First-principles data

HSE06 gives ilmenite-type ZnSiO3 a calculated bandgap energy of 6.0 eV.

DD-r2SCANH gives AgI (Fm-3m) a calculated bandgap energy of 2.2 eV. As measured, AgI (phase not stated) has a band gap of 2.78 eV.

mBJ gives Au2Cu2TiS4 (I-42m) a calculated bandgap energy of 1.5 eV.

PBE0 gives MgZn2O3 (Imm2) a calculated bandgap energy of 3.9 eV. Experiment gives MgZn2O3 (alloy, P63mc) a band gap of 3.99 eV (film, optical transmission).

TASK predicts that kesterite Li2CuPS4 has a calculated bandgap energy of 2.9 eV.

PBEsol+SOC gives Mn2Ga2Ge (#164) a calculated bandgap energy of 0.0 eV.

HSE06 gives Sr3Sc2O6 (I4/mmm) (+2.4% biaxial strain in the (001) plane, other dimensions held) a calculated bandgap energy of 4.1 eV.

vdW-DF-C09 predicts that ordered Sn0.375Ge0.625 (#115) (under biaxial strain of -1.5% in the (110) plane) has a calculated bandgap energy of 0.0 eV.

r2SCAN+SOC gives TaMoW6 (Cmmm) a calculated bandgap energy of 0.0 eV.

HSE06 predicts that Ga7NSb6 (#160) has a calculated bandgap energy of 0.0 eV.

HSE06 gives hexagonal LiO (under biaxial strain of -0.8% in the (0001) plane) a calculated bandgap energy of 4.2 eV. As measured, unstrained LiO (P63/mmc) has an optical gap of 3.0 eV (powder, 295 K, UV/Vis diffuse reflectance).

HSE06 gives Ti3WIr2 (P4/mmm) a calculated bandgap energy of 0.0 eV.

r2SCAN+D3(BJ)-ATM predicts that Sc2O (P63mc) has a calculated bandgap energy of 0.0 eV.

HSE06 predicts that Na4GaICl4 (#12) has a calculated bandgap energy of 4.6 eV.

r2SCAN+rVV10 predicts that MgY2InO (P4/mmm) has a calculated bandgap energy of 0.0 eV.

HSE06 predicts that Rb2SnBrI3 (#71) has a calculated bandgap energy of 1.3 eV.

rVV10 gives VMoNbS6 (#8) (under biaxial strain of -2% in the (001) plane) a calculated bandgap energy of 0.0 eV.

vdW-DF-C09 gives CaY2Te3 (#164) a calculated bandgap energy of 0.0 eV.

HSE06 gives α-AgAlO2 (under uniaxial strain of -0.75% in the [1-100] direction) a calculated bandgap energy of 2.8 eV. When unstrained AgAlO2 (R-3m) is measured, the optical gap is 3.6 eV (powder, diffuse reflectance).

HSE06 gives ordered In0.2Ga0.4Al0.4N (#160) a calculated bandgap energy of 2.2 eV.

HSE06 predicts that Ti2MoAl3 (#10) has a calculated bandgap energy of 0.0 eV.

LDA predicts that ScZnGaGe (Pmmm) has a calculated bandgap energy of 0.0 eV.

optB88-vdW predicts that YPd2Al (#166) has a calculated bandgap energy of 0.0 eV.

EV93 gives MgCaO2 (#166) (-2.4% (0001) biaxial strain, out-of-plane dimension fixed) a calculated bandgap energy of 4.7 eV.